DFT results

## CdZn3Te4 [P-4m2], neutral Cd vacancy, 32-atom cell
optB88-vdW results
calculated largest eigenvalue gap in the neighborhood of the Fermi level: 1.000 eV
calculated energy separation between the highest filled and lowest empty states: 0.000 eV

## MgCd₅SeTe₅ [Pm], V_Te (q = 0) (site 1 of 5), 24-atom supercell
DFT-LDA results
calculated largest eigenvalue gap in the neighborhood of the Fermi level: 0.827 eV
calculated energy separation between the highest filled and lowest empty states: 0.827 eV

## scandium vanadate [C2/c], Ge_V, 1 out of 4
DFT (r2SCAN) results
calculated largest eigenvalue gap in the neighborhood of the Fermi level: 2.506 eV
calculated energy separation between the highest filled and lowest empty states: 0.000 eV
measured: undoped ScVO4 (I41/amd): optical gap = 3.49 eV (77 K, lowest band of the luminescence excitation spectrum)

## trirutile-type nickel tantalate, Cd_Ni, 1 out of 4
hybrid DFT (HSE06) results
calculated largest eigenvalue gap in the neighborhood of the Fermi level: 4.297 eV
calculated energy separation between the highest filled and lowest empty states: 4.297 eV
cell spin magnetic moment: 6 μ_B
largest atomic spin magnetic moment: 1.743 μ_B

## Si [P21/m], neutral He interstitial, 36-atom cell
hybrid DFT (HSE06) results
calculated largest eigenvalue gap in the neighborhood of the Fermi level: 1.361 eV
calculated energy separation between the highest filled and lowest empty states: 1.361 eV
measured: undoped Si (diamond structure, Fd-3m): band gap = 1.12 eV

## barium zirconate [I4/mcm]
CAM-B3LYP results
calculated largest eigenvalue gap in the neighborhood of the Fermi level: 7.928 eV
calculated energy separation between the highest filled and lowest empty states: 7.928 eV
measured: BaZrO3 (perovskite, Pm-3m): band gap = 5.0 eV (powder, optical spectroscopy)

## Mg₃Cd₂HgS₆ [Cm], V_Mg (q = 0) (site 2 of 3), 36-atom supercell
DD-RSH-CAM results
remark: doubtful: the k-mesh, or the interpolation on it, may be too coarse
calculated largest eigenvalue gap in the neighborhood of the Fermi level: 2.145 eV
calculated energy separation between the highest filled and lowest empty states: 0.106 eV

## barium tungstate [C2/c], Zn_W, 1 out of 4
r2SCAN+rVV10 results
remark: doubtful
calculated largest eigenvalue gap in the neighborhood of the Fermi level: 3.125 eV

## Sc₂HfSiO₇ [Cm], V_Hf (q = 0), 44-atom supercell
hybrid DFT (HSE06) results
calculated largest eigenvalue gap in the neighborhood of the Fermi level: 2.924 eV
calculated energy separation between the highest filled and lowest empty states: 2.388 eV
cell spin magnetic moment: 4 μ_B
largest atomic spin magnetic moment: 0.847 μ_B

## zinc-blende CdS [F-43m], Be substituting for Cd, 1 in 16
DSH results
calculated largest eigenvalue gap in the neighborhood of the Fermi level: 2.817 eV
calculated energy separation between the highest filled and lowest empty states: 2.817 eV
measured: undoped CdS (sphalerite, F-43m): band gap = 2.42 eV (298 K)

## Sr₂CdO₃ [Imm2], Zn_Cd, 1 out of 5
DFT (PBEsol) results
calculated largest eigenvalue gap in the neighborhood of the Fermi level: 1.506 eV
calculated energy separation between the highest filled and lowest empty states: 1.506 eV

## Na2CaPbCl6 [R3], Se substituting for Cl (site 2 of 2), 1 in 18
DD-r2SCANH results
remark: doubtful
calculated largest eigenvalue gap in the neighborhood of the Fermi level: 3.530 eV